{"formula": "Mg2TiO4", "sg": "C2/m", "xc": "r²SCAN", "calculated lowest direct bandgap [eV]": 3.109}
{"formula": "Li₂HgSiSe₃Te", "sg": "Cm, monoclinic", "xc": "GGA-PBEsol", "transverse sound velocity v_t of the polycrystalline aggregate [km/s]": 1.622, "θ_D from the mean sound velocity [K]": 185.5}
{"formula": "Si2S3", "sg": "R-3m", "xc": "r2SCAN+rVV10", "mass density [g/cm³]": 2.914, "mean NN distance [Å]": 2.354, "unit-cell parameter a [Å]": 3.410, "unit-cell parameter c [Å]": 25.86, "mean bond length between the Si site and its 6 nearest neighbours [Å]": 2.402}
{"formula": "MgLaNi₂As₂", "sg": "P3̄m1, trigonal", "xc": "r²SCAN", "ρ_0λ along c [10⁻¹⁶ Ω m²]": 15.28}
{"formula": "ordered CuInTe₀.₅S₁.₅", "sg": "C2, monoclinic", "xc": "optB88-vdW", "remark": "doubtful: it includes the strain energy of another functional's geometry", "E_f [eV per atom]": -0.5}
{"formula": "V₂AlO", "sg": "P6₃/mmc, hexagonal", "xc": "r²SCAN", "mass density [g/cm³]": 5.327, "mean NN distance [Å]": 2.235, "unit-cell parameter a [Å]": 2.708, "unit-cell parameter c [Å]": 14.22, "mean bond length between the V site and its 3 nearest neighbours [Å]": 2.088}
{"formula": "W₅AlN₆", "sg": "P3m1, trigonal", "xc": "rMS-RPBEl", "calculated VBM–CBM gap [eV]": 0.0}
{"formula": "V₆IrCo", "sg": "Pm3̄, cubic", "xc": "HISS", "calculated VBM–CBM gap [eV]": 0.0}
{"formula": "ordered Mg₀.₈₇₅Cd₀.₁₂₅O", "sg": "Cmmm, orthorhombic", "xc": "GGA-PBEsol", "E_f [eV per atom]": -2.6}
{"formula": "Hg₃Ga₃S₃Te₂Se", "sg": "P31m, trigonal", "xc": "rVV10", "remark": "without LO-TO splitting", "ω_max(Γ) [cm^-1]": 324}
{"formula": "Zn3MoN4", "sg": "Pmn21", "case": "-1% biaxial strain in the (001) plane", "xc": "r²SCAN", "lowest zone-center optical phonon frequency (negative if imaginary) [cm^-1]": 108.2, "direction-averaged optical dielectric constant": 7.060, "direction-averaged n(0)": 2.657}
{"formula": "ZrTi₂TaGe₂", "sg": "P4mm, tetragonal", "xc": "r²SCAN", "E_f [eV per atom]": -0.6}
{"formula": "Al5AsSb4", "sg": "R3m", "case": "+3% uniaxial strain along [1-100]", "xc": "HSE", "calculated lowest direct bandgap [eV]": 0.901, "strain energy per atom [meV per atom]": 6.940, "uniaxial stress (+ tensile, − compressive) [GPa]": 2.653}
{"formula": "L12 Ni3Mn", "sg": "Pm-3m", "case": "on the lattice of Ni3Pd", "xc": "LDA", "DOS within ~0.2 eV of E_F [states/eV per atom]": 1.281, "spin polarisation in the vicinity of the Fermi level [%]": 15.04, "maximum spin magnetic moment on a single atom [Bohr magnetons]": 3.021, "measured": "unstrained Ni3Mn (Pm-3m): ordered moment = 3.5 μB (for Mn, roughly)"}
{"formula": "ordered Mg₀.₂₅Zn₀.₇₅Se", "sg": "P4̄3m, cubic", "xc": "LDA", "E_f [eV per atom]": -0.8}
{"formula": "Co3N", "sg": "P6322", "case": "+0.75% uniaxial strain along [0001]", "xc": "HSE", "DOS within ~0.2 eV of E_F [states/eV per atom]": 0.237, "spin polarisation in the vicinity of the Fermi level [%]": -85.12, "maximum spin magnetic moment on a single atom [Bohr magnetons]": 2.145}
{"formula": "IrNiSn4", "sg": "P4/mmm", "xc": "r²SCAN", "atomic volume [Å³/atom]": 21}
{"formula": "LaScPt₂Ge₂", "sg": "P3̄m1, trigonal", "xc": "SevenNet-l3i5 (machine-learned potential)", "C44 [GPa]": 23.16, "Voigt-Reuss-Hill Poisson ratio ν_VRH": 0.380, "polycrystalline longitudinal elastic wave velocity v_l [km/s]": 3.841, "transverse sound velocity v_t of the polycrystalline aggregate [km/s]": 1.689, "θ_D from the mean sound velocity [K]": 208.1}
{"formula": "CaNbNO₂", "sg": "P4mm, tetragonal", "xc": "HSE", "calculated VBM–CBM gap [eV]": 3.3, "measured": "CaNbNO2 (Pnma): optical gap = 1.9 eV (powder, diffuse reflectance onset)"}
{"formula": "YAlN2", "sg": "P3m1", "case": "-1.5% uniaxial strain along [1-100]", "xc": "r²SCAN", "atomic volume [Å³/atom]": 14}
{"formula": "Mn2B2Si", "sg": "Cmmm", "case": "-1.6% biaxial strain in the (001) plane", "xc": "r²SCAN", "unit-cell parameter a [Å]": 2.848, "lattice constant b [Å]": 10.47, "unit-cell parameter c [Å]": 2.739, "mass density [g/cm³]": 6.491, "mean NN distance [Å]": 1.958, "shortest bond length from Si to its first coordination sphere [Å]": 2.151}
{"formula": "ZrCuIn", "sg": "P6₃mc, hexagonal", "xc": "GGA-PBEsol", "DOS within ~0.2 eV of E_F [states/eV per atom]": 0.321, "G_VRH [GPa]": 64.83, "Hill Young's modulus E_H [GPa]": 163.4, "C11 [GPa]": 205.7, "C12 [GPa]": 92.80, "C13 [GPa]": 70.72}
{"formula": "ordered Cd₀.₂Hg₀.₄Zn₀.₄Te", "sg": "R3m, rhombohedral", "xc": "Stillinger-Weber (force field)", "lowest zone-center optical phonon frequency (negative if imaginary) [cm^-1]": 25.02}
{"formula": "Ga₄NP₂As", "sg": "Pmm2, orthorhombic", "xc": "PET-OMAD-S (machine-learned potential)", "atomic volume [Å³/atom]": 18}
{"formula": "Na₂PbGeBr₆", "sg": "R3, rhombohedral", "case": "at 3 GPa", "xc": "optB88-vdW", "atomic volume [Å³/atom]": 28}
{"formula": "CaNb2O6", "sg": "C2/m", "xc": "GGA-PBEsol", "direction-averaged n(0)": 2.072, "measured": "CaNb2O6 (Pbcn): refractive index = 2.1 (along b, immersion in S-Se melts)"}
{"formula": "Hf₂ScN", "sg": "P6₃/mmc, hexagonal", "case": "+1.2% uniaxial strain along [11-20]", "xc": "GGA-PBEsol", "DOS within ~0.2 eV of E_F [states/eV per atom]": 1.025, "strain energy per atom [meV per atom]": 1.589, "uniaxial stress (+ tensile, − compressive) [GPa]": 2.592}
{"formula": "magnesium tetraphosphide (MgP₄)", "sg": "P2₁/c, monoclinic", "xc": "r2SCAN+D4", "atomic volume [Å³/atom]": 19, "measured": "volume = 19.46 Å³/atom (diffraction)"}
{"formula": "AlBP₂", "sg": "P4̄m2, tetragonal", "xc": "GGA-PBEsol", "remark": "without LO-TO splitting", "ω_max(Γ) [cm^-1]": 667}
{"formula": "TiIrCu4", "sg": "F-43m", "xc": "r²SCAN", "DOS within ~0.2 eV of E_F [states/eV per atom]": 0.776, "isotropically averaged Drude plasma energy [eV]": 3.206, "bulk resistivity × MFP, directional mean [10⁻¹⁶ Ω m²]": 11.50}
{"formula": "La₂Ge₂Se", "sg": "R3̄m, rhombohedral", "xc": "r²SCAN", "E_f [eV per atom]": -1.4}
{"formula": "LuMgNO", "sg": "P4/mmm, tetragonal", "case": "+3% biaxial strain in the (110) plane", "xc": "GGA-PBEsol", "strain energy per atom [meV per atom]": 23.28, "mean in-plane stress (negative in compression) [GPa]": 9.822}